{"formula": "BaZnAg3", "sg": "No. 107", "xc": "DFT (r2SCAN)", "volume [Å^3/atom]": 23.9}
{"formula": "TiNb3", "sg": "No. 123", "xc": "revTPSS", "volume [Å^3/atom]": 17.4}
{"formula": "Ag2AlAsS4", "sg": "P1", "case": "+2.4% biaxial strain in the (001) plane", "xc": "DFT (PBEsol)", "volume [Å^3/atom]": 21.3}
{"formula": "MgSn3", "sg": "I4/mmm", "xc": "MACE-MPA-0 (machine-learned potential)", "volume [Å^3/atom]": 26.0}
{"formula": "Hf2RuSi2", "sg": "No. 71", "xc": "DFT (r2SCAN)", "volume [Å^3/atom]": 16.2}
{"formula": "ZnLaNi2As2", "sg": "No. 164", "xc": "SevenNet-0 (machine-learned potential)", "volume [Å^3/atom]": 17.1}
{"formula": "YVO4", "sg": "I41/amd", "xc": "TM", "volume [Å^3/atom]": 13.4, "experiment": "volume = 13.28 Å³/atom (diffraction)"}
{"formula": "PdAuSn4", "sg": "No. 123", "xc": "mBEEF", "volume [Å^3/atom]": 23.4}
{"formula": "AlZnSn", "sg": "No. 186", "xc": "PET-MAD-S 1.6 (machine-learned potential)", "volume [Å^3/atom]": 20.9}
{"formula": "Ti6PdSn", "sg": "No. 200", "xc": "HISS", "volume [Å^3/atom]": 16.7}
{"formula": "orthorhombic WP2", "case": "+2% biaxial strain in the (100) plane", "xc": "MACE-MPA-0 (machine-learned potential)", "volume [Å^3/atom]": 15.0, "experiment": "unstrained WP2 (Cmc21): volume = 14.64 Å³/atom (diffraction)"}
{"formula": "CsClF", "sg": "No. 139", "xc": "DFT (r2SCAN)", "volume [Å^3/atom]": 28.7}
{"formula": "Al3PAsSb", "sg": "Cm", "xc": "DFT (PBEsol)", "volume [Å^3/atom]": 24.0}
{"formula": "Bi2O2Se", "sg": "No. 139", "xc": "DFT (LDA)", "volume [Å^3/atom]": 17.7, "experiment": "volume = 18.49 Å³/atom (diffraction)"}
{"formula": "CaTiPt2Ga", "sg": "No. 119", "xc": "hybrid DFT (HSE06)", "volume [Å^3/atom]": 19.2}
{"formula": "Li4ZrS4", "sg": "No. 121", "xc": "PET-OMAD-S+D3(BJ) (machine-learned potential)", "volume [Å^3/atom]": 19.9}
{"formula": "Fe2Al3Ga", "sg": "No. 5", "case": "+1% biaxial strain in the (001) plane", "xc": "hybrid DFT (HSE06)", "volume [Å^3/atom]": 12.6}
{"formula": "Cd5SSe3Te", "sg": "No. 160", "case": "+2.4% uniaxial strain along [11-20]", "xc": "hybrid DFT (HSE06)", "volume [Å^3/atom]": 29.7}
{"formula": "AlB2-type MgB2", "sg": "No. 191", "xc": "DFT (LDA)", "volume [Å^3/atom]": 9.2, "experiment": "volume = 9.68 Å³/atom (diffraction)"}
{"formula": "ZrW2S5Se", "sg": "No. 8", "case": "at 3 GPa", "xc": "GFN1-xTB (tight binding)", "remark": "doubtful: it relaxed to a cell whose proportions differ from the given one's by over 8%", "volume [Å^3/atom]": 17.8}
{"formula": "IrAsTe", "sg": "No. 198", "xc": "hybrid DFT (HSE06)", "volume [Å^3/atom]": 19.6}
{"formula": "InGaAs2", "sg": "No. 156", "xc": "hybrid DFT (HSE06)", "volume [Å^3/atom]": 25.7}
{"formula": "TiMo3", "sg": "P4/mmm", "xc": "AM05", "volume [Å^3/atom]": 15.2}
{"formula": "Mo8SiGe3", "sg": "No. 89", "xc": "TM", "volume [Å^3/atom]": 15.0}
{"formula": "Pb2SnSTe2", "sg": "No. 44", "xc": "AM05", "volume [Å^3/atom]": 30.2}
{"formula": "SrLaZn2Ga2", "sg": "No. 164", "xc": "DFT (LDA)", "volume [Å^3/atom]": 22.4}
{"formula": "ZrSSe", "sg": "No. 186", "xc": "r2SCAN+D3(BJ)", "volume [Å^3/atom]": 24.4}
{"formula": "Li2ZnGeSe4", "sg": "Pc", "xc": "DFT (r2SCAN)", "volume [Å^3/atom]": 23.5, "experiment": "volume = 23.15 Å³/atom (296 K, diffraction)"}
{"formula": "HfSn3S3Se5", "sg": "No. 156", "case": "+1.5% uniaxial strain along [11-20]", "xc": "r2SCAN+D3(BJ)", "volume [Å^3/atom]": 25.0}
{"formula": "Ba2GeSe4", "sg": "No. 11", "xc": "DFT (r2SCAN)", "volume [Å^3/atom]": 31.6, "experiment": "volume = 30.72 Å³/atom (diffraction)"}
{"formula": "W4Nb2C3Si3", "sg": "P3m1", "xc": "DFT (PBEsol)", "volume [Å^3/atom]": 12.7}
{"formula": "graphite (C)", "sg": "P63/mmc", "xc": "vdW-DF3-opt1", "volume [Å^3/atom]": 8.6, "experiment": "volume = 8.82 Å³/atom (diffraction)"}